At the r²SCAN level, Ho4Ni10In21 intermetallic (C2/m) shows an atomic volume of 19.2 Å^3/atom.
At the HSE06 level, In2S3 (R-3c) shows an atomic volume of 22.1 Å^3/atom. Experiment gives In2S3 (R-3c) a volume of 21.83 Å³/atom (diffraction).
At the r2SCAN+rVV10 level, Cu2CdGeTe2S2 (Fmm2) shows an atomic volume of 23.6 Å^3/atom.
At the r2SCANh level, Ga26SnN27 (Fm-3m) shows an atomic volume of 9.5 Å^3/atom.
According to r2SCAN+rVV10, AcHgBi2 intermetallic (P4/mmm) has an atomic volume of 31.0 Å^3/atom.
At the r2SCAN+rVV10 level, AsPO4 (Pnma) shows an atomic volume of 12.4 Å^3/atom. When AsPO4 (Pnma) is measured, the volume is 12.71 Å³/atom (diffraction).
According to r2SCAN+rVV10, GdBiBr6 (C2) has an atomic volume of 35.2 Å^3/atom.
According to r²SCAN, Rb3NaPb4 intermetallic (Cmcm) has an atomic volume of 41.9 Å^3/atom.
According to r2SCAN+rVV10, Bi13O20 (P23) has an atomic volume of 16.2 Å^3/atom. In experiments on Bi13O20 (I23), the volume is 16.32 Å³/atom (diffraction).
According to HSEsol, the calcium cadmium zinc selenide CaCd15Zn16Se32 (I-4m2) has an atomic volume of 25.2 Å^3/atom.
At the r2SCAN+rVV10 level, Sc2Se5O13 (P-1) shows an atomic volume of 13.2 Å^3/atom.
According to r²SCAN, SrPdCu intermetallic (Imma) has an atomic volume of 19.4 Å^3/atom.
According to r²SCAN, the gadolinium nickel oxide GdNiO2 (P2_1/m) has an atomic volume of 15.6 Å^3/atom.
At the r2SCAN+D4 level, Th2GeI2 (R-3m) shows an atomic volume of 35.2 Å^3/atom.
At the r²SCAN level, shandite-type Ni3In2Se2 shows an atomic volume of 17.1 Å^3/atom.
At the r²SCAN level, Sr3Hg2Sn3 (Cmcm) shows an atomic volume of 30.4 Å^3/atom.